Compound, Space group, Case, expt., Method, Remark, Calculated band-gap energy [eV]
tetragonal In2GaAl2Sb5, I-4m2, -, -, HSE06, -, 0.97
monoclinic NiPtTe10, C2/m, biaxially strained by -2% in the (001) plane, -, HSE06, -, 0.00
orthorhombic Ta3CuAu2Zn6, Cmmm, -, -, TM, doubtful: the cell isn't fully relaxed, 0.00
Hf8Ir4As3P, Cm, -, -, TM, -, 0.00
18R-ZnS, R3m, -, "ZnS (β, F-43m): band gap 3.6 eV (0 K)", HSE06, -, 3.50
monoclinic C4H10Cl2N10Zn, C2/c, "(001) in-plane biaxial strain of +3.6%, no out-of-plane cell relaxation", -, ωB97X, -, 10.41
tetragonal FeTlAl, I4mm, constrained to the FeGeAl lattice, -, PBEsol+SOC, -, 0.00
tetragonal Dy2CuGa, P4/mmm, uniaxial [001] strain of -0.75%, -, HISS, not the ground state, 0.00
C6H8N2O2, P21/c, at 4 GPa, -, OFR2, -, 1.99
monoclinic NaGaAs, C2/m, -, -, PBEsol, doubtful: the gap is so narrow that the bands may be crossed or inverted, 0.09
monoclinic Si3GeC4, Cm, "Cm-type order, 33% pairs of dissimilar atoms", -, r2SCAN, -, 2.50
monoclinic BeCuGaSe3, Cc, -, -, M08-HX, -, 5.00
tetragonal K2CdGeTe4, I-42m, -, -, evGW0@PBEsol, -, 1.69
trigonal VZrPtSe6, P3m1, -, -, LDA, -, 0.00
CsGaSe3, Cc, +1.5% shear strain between [100] and [010], "CsGaSe3 (P21/c): optical gap 2.17 eV (at an unstated temperature, by diffuse reflectance, on a powder)", AK13, -, 2.82
monoclinic Pb3HfTi2O9, Pm, -, -, r2SCAN, -, 2.41
monoclinic InGa3Al4N2P6, Cm, "[100], [010] shear strain component = +1.2%", -, HSE06, -, 0.00
C5FeS5, C2/c, at 2 GPa, -, HSE12, -, 2.67
orthorhombic AgCuAuI2Br2, Aem2, -, -, LDA, -, 0.00
monoclinic AuHg5, P21/m, -, -, PBEsol, -, 0.00
rhombohedral Ba4HgPb2, R-3m, -, -, MS2, -, 0.16
α-NbO2, -, -, band gap 0.88 eV, HSE06, -, 1.47
tetragonal HfMn2As2, I4/mmm, biaxially strained by -1% in the (110) plane, -, HSE06, -, 0.00
triclinic In2SnS5, P1, -, -, r²SCANh, -, 2.53
wurtzite ZnSe, P63mc, uniaxial [1-100] strain of -0.75%, "unstrained ZnSe (wurtzite, P63mc): band gap 2.83 eV (300 K, direct)", evGW0@r²SCAN, -, 2.72
tetragonal BeMnO2, I-42d, constrained to the BeMgO2 lattice, -, DD-r²SCANH, -, 3.77
MgCdZn2S4, R3m, -0.75% biaxial strain in the (0001) plane, -, LAK, -, 2.58
Ga4Sb3PS4, Cm, -, -, HSE06, -, 0.87
PbSnMgTe3, C2/m, C2 order with 57% unlike pairs, -, HSE06, doubtful: a label or description may not fit the structure that was computed, 0.79
beta-WSi2, -, uniaxial [1-100] strain of +1.6%, "WSi2 (hexagonal, P6222): band gap 0.4 eV (film, resistivity vs temperature)", HSE06, -, 0.37
trigonal ZrMo3S6Te2, P3m1, -, -, LDA, -, 0.00
LaOH, F-43m, -, -, r2SCAN, -, 3.95